Computed values

When RuCo2Cu in Cm ((100)-plane biaxial strain: +1.5%) is calculated with DFT-LDA, the density of states N(E) averaged over approximately E_F ± 0.2 eV is 1.458 states/eV per atom, the mean Fermi speed is 2.098 10⁵ m/s, the spin polarization near the Fermi level is -26.14 % and the maximum local spin moment is 1.469 Bohr magnetons.
We ran rigid-ion Morse (force field) on cubic BaSnO3 in Pm-3m (-1.2% biaxial strain in the (110) plane) and found that its lowest q = 0 optical phonon frequency ν_opt (minus sign if imaginary) is 139.5 1/cm.
When Nb5N6 in P63/mcm ((0001)-plane biaxial strain: +1.5%) is calculated with MACE-MPA-0 (machine-learned potential), the E_strained − E_unstrained is 8.451 meV/atom and the mean biaxial stress (tension positive) is 7.835 GPa.
We ran SevenNet-l3i5+D3(BJ) (machine-learned potential) on orthorhombic La2Ti2O7 in Cmc21 (remark: without LO-TO splitting) and found that its highest-frequency Γ mode without LO–TO splitting is 784 1/cm.
When SnSbF in P-6m2 (P = 2 GPa) is calculated with DFT-LDA, the V/N is 19.2 Å^3/atom.
We ran GGA-PBEsol on RuNiAl2 in P4/mmm (ε = +3.6% along [001], all other strain components zero) and found that its density of states at the Fermi level is 0.362 states/eV per atom, its mean Fermi speed is 5.270 10⁵ m/s, its E_strained − E_unstrained is 15.46 meV/atom and its stress along the uniaxial loading direction (positive for tension) is 10.44 GPa.
When Hg2ZnS3 in I-4m2 is calculated with GGA-PBEsol, the Hill-averaged shear modulus G_H is 20.17 GPa, the VRH Young's modulus is 54.87 GPa, the stiffness matrix element C11 is 97.21 GPa, the stiffness matrix element C12 is 38.97 GPa, the stiffness matrix element C13 is 58.32 GPa and the stiffness matrix element C33 is 83.70 GPa.
When W2TiRuO8 in P2/m (+1% biaxial strain in the (001) plane) is calculated with GGA-PBE, the density of states N(E) averaged over approximately E_F ± 0.4 eV is 0.463 states/eV per atom, the E_strained − E_unstrained is 1.578 meV/atom and the mean biaxial stress (tension positive) is 2.479 GPa.
We ran HSE on a freestanding sheet of ZrNBr (strained +2% along both in-plane axes) and found that its electron affinity is 4.34 eV.
We ran GGA-PBE on PbCdS2 in P4/mmm (P = 1.5 GPa) and found that its relative change in volume ΔV/V_0 is -2.418 %.
We ran DFT-LDA on CuCoAl2 in Fm-3m and found that its E_f is -0.44 eV per atom.
When Cu6GaBi in P-6m2 ((0001)-plane biaxial strain: +0.5%) is calculated with AM05, the density of states N(E) averaged over approximately E_F ± 0.2 eV is 0.302 states/eV per atom.
We ran r2SCAN+rVV10 on Ga5AlSb6 in P3m1 (P = 3 GPa) and found that its hole eff. mass (directional harmonic avg.) is 0.104 m_0.
We ran mBJ on MgZnO2 in Cm ((001)-plane biaxial strain: -0.75%) and found that its theoretical direct band gap is 3.802 eV. When MgZnO2 (alloy, P63mc) is measured, the band gap is 4.5 eV (film).
When CoIrGe2Si2 in R-3m is calculated with SevenNet-l3i5 (machine-learned potential), the lowest q = 0 optical phonon frequency ν_opt (minus sign if imaginary) is 78.19 1/cm.
We ran PET-MAD-S 1.6 (machine-learned potential) on SrHgCl3 in R3c and found that its E_f is -1.78 eV per atom.
We ran GGA-PBE on PbTiO2S in Pmm2 (remark: doubtful: it relaxed to a cell whose proportions differ from the given one's by over 8%) and found that its theoretical electronic band gap is 1.08 eV.
When CuAu-ordered CuInSe2 (+3% [001] uniaxial strain) is calculated with PBE+D3(BJ), the E_strained − E_unstrained is 2.349 meV/atom and the stress along the uniaxial loading direction (positive for tension) is 1.118 GPa.
When SrFeCO2 in P4/mmm (-4.5% [001] uniaxial strain) is calculated with GGA-PBEsol (remark: doubtful), the E_strained − E_unstrained is 33.61 meV/atom.
We ran GFN1-xTB (tight binding) on Ti8C5 in R-3m ((0001)-plane biaxial strain: -3.6%) and found that its V/N is 11.4 Å^3/atom.
We ran EAM (force field) on Fe5Co2Pd2Ni in Amm2 (+1% [100] uniaxial strain) (remark: doubtful: it relaxed to a cell whose proportions differ from the given one's by over 8%) and found that its V/N is 12.1 Å^3/atom.
When WTiO4 in I-4m2 (-1.5% biaxial strain in the (001) plane) is calculated with DFT-LDA, the V/N is 10.2 Å^3/atom.
When Mn6IrPd in P-6m2 (-0.8% [0001] uniaxial strain) is calculated with PET-OMAD-S (machine-learned potential), the E_strained − E_unstrained is 0.965 meV/atom and the stress along the uniaxial loading direction (positive for tension) is -3.391 GPa.
When La2ScTiO6 in Fm-3m is calculated with GGA-PBEsol, the density of states N(E) averaged over approximately E_F ± 0.2 eV is 0.420 states/eV per atom.